When Sn2(BF4)F3 (space group Pnma) is calculated with HSE, the calculated smallest direct gap is 5.41 eV.

When the gadolinium aluminum oxide Gd4Al4O11 (space group Pm) is calculated with HSE, the calculated smallest direct gap is 2.51 eV and the calculated fundamental gap including spin–orbit effects is 2.23 eV.

We ran HSE on Ca2GeS4 (space group Pnma) and found that its calculated smallest direct gap is 3.74 eV and its calculated fundamental gap including spin–orbit effects is 3.69 eV.

Experiment gives AgInW2O8 (P2/c) a band gap of 3.12 eV (nanostructure, UV-vis diffuse reflectance). When AgInW2O8 (silver indium tungstate) (space group P2/c) is calculated with r²SCAN, the calculated smallest direct gap is 2.48 eV.

Experimentally, BaIn2Sb4 (Pnma) has a band gap of 0.1 eV (approximate). We ran HSE on the barium indium antimonide BaIn2Sb4 (space group Pnma) and found that its calculated smallest direct gap is 0.65 eV and its calculated fundamental gap including spin–orbit effects is 0.49 eV.

When the rubidium samarium selenide RbSmSe2 (space group R-3m) is calculated with HSE (remark: 4f levels left out), the calculated smallest direct gap is 3.34 eV and the calculated fundamental gap including spin–orbit effects is 2.50 eV.

In experiments on LaTa3O9 (perovskite), the band gap is 3.87 eV. We ran HSE on LaTa3O9 (space group Pnma) and found that its calculated smallest direct gap is 4.34 eV and its calculated fundamental gap including spin–orbit effects is 4.31 eV.

When CdC2N4H8S2Br2 (space group Pnma) is calculated with HSE, the calculated smallest direct gap is 4.34 eV.

As measured, Sm2Te3 (Pnma) has a band gap of 0.7 eV. We ran HSE on Sm2Te3 (samarium(III) telluride) (space group Pnma) (remark: 4f levels left out) and found that its calculated smallest direct gap is 0.38 eV.

We ran HSE on the calcium bismuth selenide CaBi2Se4 (space group R-3m) and found that its calculated smallest direct gap is 1.31 eV and its calculated fundamental gap including spin–orbit effects is 0.56 eV.

When the sodium calcium iridium hydride NaCaIrH6 (space group F-43m) is calculated with HSE, the calculated smallest direct gap is 4.84 eV.

We ran HSE on the sodium barium silicide Na2BaSi4 (space group Ima2) and found that its calculated smallest direct gap is 1.69 eV.

When the sodium copper thorium telluride Na2Cu2ThTe4 (space group C2/m) is calculated with HSE, the calculated smallest direct gap is 0.85 eV.

When the magnesium gallium selenide Mg3Ga2Se6 (space group P1) is calculated with HSE, the calculated smallest direct gap is 2.66 eV.

We ran HSE on In2TeSe (space group R3m) and found that its calculated smallest direct gap is 0.98 eV and its calculated fundamental gap including spin–orbit effects is 0.88 eV.

We ran HSE on Ag2HgI2 (space group R-3m) and found that its calculated smallest direct gap is 2.22 eV.

We ran HSE on CdSnSbAs (space group Cc) and found that its calculated smallest direct gap is 0.18 eV.

We ran HSE on MgIn2SnAs4 (space group I-42m) and found that its calculated smallest direct gap is 0.92 eV and its calculated fundamental gap including spin–orbit effects is 0.81 eV.

We ran HSE on the copper molybdenum oxide Cu2MoO4 (space group Fddd) and found that its calculated smallest direct gap is 2.29 eV and its calculated fundamental gap including spin–orbit effects is 2.28 eV.

When the yttrium hafnium sulfide Y2HfS5 (space group Pnma) is calculated with HSE, the calculated smallest direct gap is 2.03 eV.

When CuCSO3F3 (space group R-3) is calculated with HSE, the calculated smallest direct gap is 4.45 eV.

We ran HSE on the barium lanthanum silver telluride BaLaAgTe3 (space group Pnma) and found that its calculated smallest direct gap is 1.57 eV.

When the barium aluminum oxide Ba5Al6O14 (space group Cmc2_1) is calculated with HSE, the calculated smallest direct gap is 5.58 eV, the calculated fundamental gap including spin–orbit effects is 5.42 eV, the density ρ is 4.65 g/cm3 and the energy above the convex hull of competing phases is 71 meV atom⁻¹.

When chrysoberyl-type beryllium chromite is calculated with HSE, the calculated smallest direct gap is 4.67 eV.